First-principles data

Compound, Symmetry, Case, experiment, Theory, Remark, Theoretical largest spacing between adjacent energy levels near the Fermi level [eV]
cubic cesium hexachlorotitanate (Cs₂TiCl₆), "Fm3̄m, no. 225", "S_Cl defect, on 1 of 24 sublattice sites", "Cs2TiCl6 (Fm-3m): optical gap 2.54 eV (film, optical absorption onset)", PBE0, doubtful, 2.242